[PBE+D3(BJ)] WReS2Te2 (P-6m2): density of states within about 0.2 eV of the Fermi level = 0.337 states/eV per atom
[HSE06@PBE] CsLiZnF4 (P4/mmm), at 6 GPa: calculated band gap = 6.43 eV
[DFT (PBEsol)] Si3Ge2Sn (Imm2), -2.4% biaxial strain in the (001) plane: energy relative to the unstrained cell = 11.53 meV/atom, mean in-plane stress, positive in tension = -3.374 GPa
[DFT-LDA] Co3Pb2S2 (R-3m): density of states within about 0.2 eV of the Fermi level = 0.863 states/eV per atom, largest spin moment on one atom = 0.000 μB
[DFT (PBE)] SnSb (P4/mmm): density of states within about 0.2 eV of the Fermi level = 0.569 states/eV per atom
[PET-OMAD-S (machine-learned potential)] Sn3GePb3 (Cm) (remark: without LO-TO splitting): highest zone-center phonon frequency = 191 cm⁻¹
[DFT (PBEsol)] BiAlO3 (R3c), at 5 GPa: elastic constant C33 = 264.7 GPa, elastic constant C44 = 86.34 GPa, Poisson's ratio (Hill average) = 0.264, longitudinal speed of sound in a polycrystal = 5.729 km/s, transverse speed of sound in a polycrystal = 3.242 km/s, elastic Debye temperature = 487.9 K
[DFT (PBE)] Ga4ScAlN6 (Cm), -2.4% uniaxial strain along [001]: volume = 11.9 Å³ per atom
[DFT (PBEsol)] Ru3IrO8 (Cmmm), +2% biaxial strain in the (010) plane: density of states within about 0.4 eV of the Fermi level = 0.576 states/eV per atom
[DFT (PBEsol)] CuFeCl4 (Cmmm) (remark: doubtful): largest spin moment on one atom = 3.595 μB
[DFT (PBEsol)] InBiF4 (Cmmm) (remark: without LO-TO splitting): highest zone-center phonon frequency = 406 cm⁻¹
[r2SCAN meta-GGA] trigonal BaSi2, +4.5% shear strain between [11-20] and [0001]: density of states within about 0.2 eV of the Fermi level = 0.283 states/eV per atom, energy relative to the unstrained cell = 8.333 meV/atom, shear stress = 2.303 GPa
[DFT (PBE)] Mn2FeGe (Ama2), -4.5% uniaxial strain along [001], other dimensions held: calculated band gap = 0.00 eV
[DFT (PBE)] Al2AsSb (R3m), -1% biaxial strain in the (11-20) plane (remark: without LO-TO splitting): highest zone-center phonon frequency = 354 cm⁻¹
[PET-OMat-S (machine-learned potential)] MnP-type NiGe: volume = 13.6 Å³ per atom [experiment: volume = 13.40 Å³/atom (diffraction)]
[Stillinger-Weber (force field)] CdZn3S2Se2 (Cmm2), +2.4% biaxial strain in the (100) plane, other dimensions held: energy relative to the unstrained cell = 13.25 meV/atom, mean in-plane stress, positive in tension = 3.799 GPa
[WC] CoNiCuAl3 (Cmcm) (remark: doubtful: it includes the strain energy of another functional's geometry): formation energy = -0.33 eV per atom
[r2SCAN+D3(BJ)] MoReS4 (Pm), -1% uniaxial strain along [100]: longest distance from S to its first shell of neighbours = 2.439 Å, mean transverse strain = 0.261 %
[PBE+D3(BJ)] InGa3Se3S (P3m1), +1% biaxial strain in the (0001) plane: hole mass (harmonic mean over directions) = 0.205 m_e, energy relative to the unstrained cell = 1.551 meV/atom, mean in-plane stress, positive in tension = 0.983 GPa
[PBE+D4] CuAsF4 (Cmmm), at 12 GPa: density of states within about 0.2 eV of the Fermi level = 0.475 states/eV per atom, spin polarisation near the Fermi level = -68.43 %, largest spin moment on one atom = 0.227 μB
[Stillinger-Weber (force field)] Cd4Zn4S3Te5 (P3m1) (remark: without LO-TO splitting): highest zone-center phonon frequency = 438 cm⁻¹
[DFT-LDA] Cd4SnSeTe4 (P4mm) (remark: doubtful: it includes the strain energy of another functional's geometry): formation energy = 0.08 eV per atom
[DFT (PBE)] tetragonal WSi2, -3.6% uniaxial strain along [001]: density of states within about 0.2 eV of the Fermi level = 0.083 states/eV per atom, energy relative to the unstrained cell = 31.76 meV/atom, uniaxial stress, positive in tension = -21.05 GPa
[PET-MAD-S 1.6 (machine-learned potential)] Zn5S2Se2Te (I-4m2): shear modulus (Hill average) = 30.72 GPa, Young's modulus (Hill average) = 79.24 GPa, elastic constant C11 = 111.8 GPa, elastic constant C12 = 28.57 GPa, elastic constant C13 = 50.00 GPa, elastic constant C33 = 85.25 GPa